Calculated properties

Q: What does r2SCAN meta-GGA give for FeGa in R-3m?
A: The mean atomic volume is 13.3 Å^3/atom.
As measured, it has a volume of 13.33 Å³/atom (diffraction).

Task: estimate the r2SCAN+U result for α-MnMoO4.
Answer: mean atomic volume 14.4 Å^3/atom
As measured, it has a volume of 14.23 Å³/atom (diffraction).